Computed values

* ZnO, at p = 8 GPa: GGA-PBEsol K$_0$ 182 GPa; vs experiment: ZnO (P63mc) at ambient pressure: bulk modulus 139.9 GPa (ultrasonics)
* epsilon-TiH2 (space group I4/mmm): LDA c-axis resistivity scaling figure of merit (ρ$_{0λ}$) 14.38 10⁻¹⁶ Ω m²
* antiperovskite CdCNi3 (space group Pm-3m): GGA-PBEsol crystallographic density D$_x$ 9.048 g cm⁻³, avg. NN distance r$_{NN}$ 2.061 Å, lattice constant a 3.806 Å, ⟨d$_{NN}$⟩ (Cd site, 12-fold coordination) 2.692 Å; vs experiment: a = 3.844 Å (powder)
* rock-salt NbC (space group Fm$\bar{3}$m): PW91 density of states within about 0.2 eV of the Fermi energy 0.364 states/eV per atom, Fermi velocity averaged over the Fermi surface 8.138 10⁵ m/s
* Al$_3$Co (space group P4/mmm): PET-OMAD-S (machine-learned potential) K$_0$ 108 GPa
* NbAlCN (space group P3m1): r²SCAN bulk resistivity × MFP, basal plane 11.54 10⁻¹⁶ Ω m², c-axis resistivity scaling figure of merit (ρ$_{0λ}$) 18.59 10⁻¹⁶ Ω m²
* BiAgCs$_2$Cl$_6$ double perovskite (space group Fm$\bar{3}$m): r²SCAN enthalpy of formation -1.6 eV/atom
* CuRuMo$_2$ (space group P4mm): r2SCAN+D3(BJ) enthalpy of formation 0.2 eV/atom
* B$_4$SbP$_3$ (space group P$\bar{4}$3m): PET-OMAD-S (machine-learned potential) K$_0$ 141 GPa
* zinc-blende ZnS, at p = 12 GPa: CHGNet 0.3.0 (machine-learned potential) average volume per atom 18 Å³/atom; vs experiment: ZnS (F-43m) at ambient pressure: volume 19.78 Å³/atom (diffraction)
* TiSiN (space group I$\bar{4}$m2): RPBE enthalpy of formation -0.4 eV/atom
* CuAu-ordered GaP$_{0.5}$As$_{0.5}$, under biaxial strain of -3% in the (001) plane, other dimensions fixed: GFN1-xTB (tight binding) total energy per atom referenced to zero strain 19.89 meV atom⁻¹, mean in-plane normal stress in the tension-positive convention -4.927 GPa